crystal; symmetry; system; functional; remark; result; observed
CaMn2As2; P-3m1, no. 164; -; r2SCAN meta-GGA; -; atomic volume 21.5 Å³ per atom; -
Pd2AgGa; P4/mmm, no. 123; -; phonons alone in r2SCAN, at 300 K; -; electron MFP at 300 K from r²SCAN 23.4 nm; -
15R-ZnS; R3m; -; r2SCAN meta-GGA; -; magnetic moment 0.00 Bohr magnetons per atom; -
Mg2CdZnS4; Pmn21; -; HSE06 hybrid DFT; -; magnetic moment 0.00 Bohr magnetons per atom; -
ThW2O8; C2/c, no. 15; temperature: 300; Boltzmann equation in PBEsol; -; "mean κL at 300 K (BTE, PBEsol) 0.899 W/(m K); smallest eigenvalue of κ_lat (PBEsol, phonon BTE, T = 300 K) 0.77 W/(m K); κL,max/κL,min at 300 K from the PBEsol phonon BTE 1.40; average fractional linewidth Γ/ω at T = 300 K from the phonon BTE with PBEsol force constants 7.14 %; relative contribution of phonon coherences to the lattice thermal conductivity at 300 K (BTE, PBEsol) 40.78 %"; -
LaPO4; P21/c; -; Boltzmann equation in r2SCAN; -; "ratio of coherence conductivity κc to total lattice thermal conductivity κL at 300 K (BTE with the r2SCAN functional) 9.28 %; κL,max/κL,min at 300 K (r2SCAN, BTE) 1.56; lattice thermal conductivity along the least conductive direction at 300 K (BTE, r2SCAN) 2.78 W/(m K); average frequency-normalised phonon linewidth at 300 K (Boltzmann transport, r2SCAN) 1.76 %; average κL (r2SCAN, 300 K) 3.42 W/(m K)"; thermal conductivity = 3.61 W/(m K) (polycrystal, 298 K, from thermal diffusivity)
Hf6PtAl2; P-62m, no. 189; -; r2SCAN meta-GGA; -; "hyperbolic window width ΔE 0.00 eV; chroma C* 4; CIELAB L* 76; redness (a*) -1; b* component in CIE L*a*b* color space -4; smallest principal value of ħω_p 1.85 eV"; -
BaMgF4; Cmc21, no. 36; temperature: 300, mass of: Ba, mass: 40.1; Boltzmann equation in r2SCAN, with Ba's mass set to 40.1; -; "average lattice thermal conductivity at 300 K (BTE, r2SCAN) with the atomic mass of one element changed 2.23 W/(m K); largest principal value of the r2SCAN BTE lattice thermal conductivity tensor at 300 K with the mass of one element artificially altered 2.71 W/(m K); lattice thermal conductivity along the least conductive direction at 300 K (BTE, r2SCAN, one element's atomic mass modified) 1.60 W/(m K); ratio of maximum to minimum directional lattice thermal conductivity at 300 K from the Boltzmann transport equation with r2SCAN and an altered atomic mass for one element 1.69; mean phonon thermal conductivity of the isotopically pure crystal at 300 K from the Boltzmann transport equation in r2SCAN, with the mass of one element altered 2.23 W/(m K); average frequency-normalised phonon broadening at 300 K from Boltzmann transport in r2SCAN with a modified mass for one element 5.52 %"; -
Ca5Nb4O15; P-3c1; -; HSE06 hybrid DFT; -; atomic volume 12.4 Å³ per atom; -
YV3Co3Sn6; P6mm, no. 183; -; r2SCAN meta-GGA; -; atomic volume 17.7 Å³ per atom; -
CsDyO2; P63/mmc; -; r2SCAN meta-GGA; 4f moments left out; magnetic moment 0.00 Bohr magnetons per atom; -
Ti8ON7; Fm-3m, no. 225; -; r2SCAN meta-GGA; -; "ρ_calc 5.41 g cm⁻³; formation energy ΔEcp relative to the most competing phases 2 meV/atom; E_coh 6.66 eV per atom; DOS(EF) 0.39 per eV per atom"; -
Y6C2O2N; C2/m, no. 12; -; HSE06 hybrid DFT; -; "phonon mean-free-path at a normalised accumulated thermal conductivity of 0.5 at 300 K (Peierls–Boltzmann equation, HSE06) 48.8 nm; four-phonon scattering rate normalized to the total rate for heat-carrying phonons at 300 K (BTE at the HSE06 level) 5.6 %"; -
Nd3NTe3; Pnma, no. 62; -; Boltzmann equation in r2SCAN; -; "ratio of coherence conductivity κc to total lattice thermal conductivity κL at 300 K (BTE with the r2SCAN functional) 9.03 %; κL,max/κL,min at 300 K (r2SCAN, BTE) 2.43; lattice thermal conductivity along the least conductive direction at 300 K (BTE, r2SCAN) 0.90 W/(m K); average frequency-normalised phonon linewidth at 300 K (Boltzmann transport, r2SCAN) 1.86 %; average κL (r2SCAN, 300 K) 1.33 W/(m K)"; -
D019 Mn3Ga; P63/mmc, no. 194; (20-21) face; r2SCAN meta-GGA; -; surface energy per unit area 1.47 J m-2; -
BeAl2O4; Pnma, no. 62; -; DD-RSH-CAM; -; theoretical lowest direct band-to-band transition energy minus band gap in DD-RSH-CAM 0.00 eV; -
SrPd4Ga6; P-6m2; -; r2SCAN meta-GGA; -; "ρ(300 K) for 8 nm × 8 nm wire (r2SCAN, SOC-corrected where applicable) 19.4 μΩ cm; Drude momentum relaxation time of electrons at 300 K in r2SCAN, with any spin-orbit coupling correction included 8.2 fs; phonon contribution to the resistivity at 77 K from Ziman's formula with the r2SCAN functional and any spin-orbit coupling (SOC) correction 4.30 μΩ cm; plasma frequency (r2SCAN, with any SOC correction) 5.32 eV; temperature coefficient of the phonon-limited resistivity at 300 K (r2SCAN, with any spin-orbit correction) 0.346 % per K; r2SCAN electrical resistivity anisotropy ratio (max/min, including any SOC correction) 2.63"; -
SrIr2GaSi; P4/nmm, no. 129; (103) face; r2SCAN meta-GGA; -; vacuum work function 3.78 eV; -
LiSb2Te4; R-3m, no. 166; -; r2SCAN+rVV10; -; magnetic moment 0.00 Bohr magnetons per atom; -
Y4NiMn3O12; P-1, no. 2; temperature: 300; HSE06 hybrid DFT; -; "four-phonon scattering rate normalized to the total rate for heat-carrying phonons at 300 K (BTE at the HSE06 level) 5.4 %; phonon mean-free-path at a normalised accumulated thermal conductivity of 0.5 at 300 K (Peierls–Boltzmann equation, HSE06) 35.8 nm"; -
Zn2ScSbO6; R3; -; HSE06 hybrid DFT; -; formation energy per atom -2.05 eV per atom; -
La2TiO5; Pnma; -; r2SCAN+U+rVV10; -; theoretical energy gap 4.00 eV; -
AgZn2AlTe4; I-4; temperature: 300; r2SCAN meta-GGA; -; lattice thermal conductivity κL in the c direction at 300 K from the phonon BTE with the r2SCAN functional 4.09 W/(m K); -
BiVO4; Pbcn, no. 60; -; HSE06 hybrid DFT; -; "theoretical lowest direct bandgap 3.66 eV; theoretical E_gap with SO coupling 3.43 eV"; -